DFT results

r2SCAN predicts that delafossite CuScO2 (space group R-3m) has a formation energy of -2.6 eV/atom. HSE06 predicts that barium antimonate (space group P-31m, trigonal) has a computed band gap of 4.8 eV. HSE06 gives Al<sub>2</sub>CTe (space group Pna2<sub>1</sub>, orthorhombic) a computed band gap of 2.2 eV. r2SCAN gives Al<sub>2</sub>Ir<sub>3</sub>Ti<sub>3</sub> (11-20) (space group R3m, rhombohedral) a surface energy of 2.2 J/m2. LDA predicts that Hf<sub>5</sub>N<sub>6</sub>Sc (space group C2/m, monoclinic) has a net magnetic moment of 0.0 μB/atom. r2SCAN+rVV10 gives Ca<sub>2</sub>Cu<sub>2</sub>Li (space group Cmmm, orthorhombic) an elongation of the equilibrium shape of 1.05, a flatness of the equilibrium shape of 1.4, a share of the equilibrium shape on its main form of face of 28 %, a mean surface energy of the equilibrium shape of 0.73 J/m², a formation energy of a 5 nm particle of 0.098 eV per atom and a sphericity of the equilibrium shape of 0.92. r2SCAN predicts that AlCuPt<sub>2</sub> (111) (space group P4/mmm, tetragonal) has a work function of 5.1 eV. r2SCAN gives EuInLi<sub>4</sub> (space group I4/mmm, tetragonal) a formation energy of 0.0 eV/atom. r2SCAN gives N<sub>2</sub>ScZr<sub>2</sub> (103) (space group Immm, orthorhombic) a surface energy of 1.5 J/m2. r2SCAN gives MgWO4 (space group C2/m) a shear modulus of 28 GPa and a Young's modulus of 76 GPa. r2SCAN gives the (112) surface of D022 TaNi3 (space group I4/mmm) (remark: on (112), C next to Ta, H to Ni and Ta) a barrier to splitting adsorbed CH4 in r2SCAN of 0.77 eV, a barrier to splitting gaseous CH4 in r2SCAN of 0.609 eV and a transition-state energy for splitting CH4 in r2SCAN of 0.61 eV. r2SCAN predicts that Ga<sub>16</sub>Pd<sub>7</sub>Zr<sub>6</sub> (space group Fm-3m, cubic) has a net magnetic moment of 0.0 μB/atom. r2SCAN gives CrIr<sub>17</sub>La<sub>27</sub> (space group P1, triclinic) a shear modulus of 12 GPa and a Young's modulus of 34 GPa. r2SCAN predicts that interstitial Al in SnGe7 (space group P-43m) has a binding energy of one added Al atom of -2.75 eV, a voltage for one added Al atom of -0.92 V, a volume that one added Al atom takes up of 26.3 Å³ and a change of the cell's net moment with one Al atom added of 0.00 μB. G₀W₀@r2SCAN (with r2SCAN's spin-orbit coupling added) predicts that Ga<sub>4</sub>GeSb<sub>2</sub>Te (space group I-42m, tetragonal) has a computed least direct gap by G0W0 with spin-orbit coupling of 0.61 eV and a computed excess of the least direct gap over the band gap by G0W0 with spin-orbit coupling of 0.00 eV. r2SCAN gives Cs3BiSe3 (space group P213) a density of 4.55 g/cm³, an energy above competing phases of -80 meV/atom and a cohesive energy of 2.85 eV/atom. r2SCAN+rVV10 predicts that Cd<sub>4</sub>Ga<sub>5</sub>KS<sub>12</sub> (1-10) (space group P1, triclinic) has a surface energy of 0.6 J/m2. r2SCAN gives the N<sub>i</sub> defect in L12 trinickel silicide a binding energy of one added N atom of -1.94 eV, a volume that one added N atom takes up of 14.4 Å³ and a change of the cell's net moment with one N atom added of 0.00 μB. HSE06 predicts that AsO<sub>3</sub>Sc (space group Pnma, orthorhombic) has a computed band gap of 3.2 eV. r2SCAN+rVV10 gives Ba3Bi5 (space group Fdd2) a volume of 39 Å³/atom. r2SCAN predicts that La2Ir2Ga (space group Cmce) has a bulk modulus of 109 GPa. r2SCAN predicts that Ag<sub>3</sub>HfNaS<sub>4</sub> (space group P-43m, cubic) has a volume of 25 Å³/atom. HSE06 predicts that Ag<sub>2</sub>GeHgS<sub>3</sub>Te (space group P1, triclinic) has a computed band gap of 1.5 eV. r2SCAN predicts that CdO<sub>24</sub>Pb<sub>7</sub>Ti<sub>4</sub>Zr<sub>4</sub> (113) (space group Fmm2, orthorhombic) (remark: perhaps lowered by a distortion) has a surface energy of 1.0 J/m2. HSE06, as a correction to r2SCAN+rVV10 gives LuO<sub>4</sub>W (11-1) (space group P2/c, monoclinic) an ionisation energy by HSE06 of 4.90 eV and an electron affinity by HSE06 at the most stable face of 3.33 eV. HSE06 predicts that pyrochlore lanthanum cerate has a volume of 16 Å³/atom. r2SCAN+rVV10 predicts that Ca<sub>4</sub>In<sub>2</sub>O (103) (space group I4<sub>1</sub>/amd, tetragonal) has a work function of 3.0 eV. r2SCAN+rVV10 predicts that As<sub>4</sub>Ga<sub>2</sub>MgSn (space group I-4, tetragonal) has a bulk modulus of 64 GPa. PBEsol gives hexagonal titanium diboride a formation energy of -1.1 eV/atom. In experiments on it, the formation enthalpy is -323.9 kJ/mol. r2SCAN predicts that Al<sub>8</sub>Mn<sub>4</sub>Nd (space group I4/mmm, tetragonal) has a density of 4.67 g/cm³, an energy above competing phases of 9 meV/atom and a states at Fermi level of 0.32 per eV per atom. r2SCAN+rVV10 predicts that Dy<sub>4</sub>InSe<sub>3</sub> (space group I4/mmm, tetragonal) has a shear modulus of 46 GPa and a Young's modulus of 115 GPa. r2SCAN predicts that BaInP (space group Pnma, orthorhombic) has a density of 5.17 g/cm³, an energy above competing phases of 133 meV/atom and a cohesive energy of 3.44 eV/atom.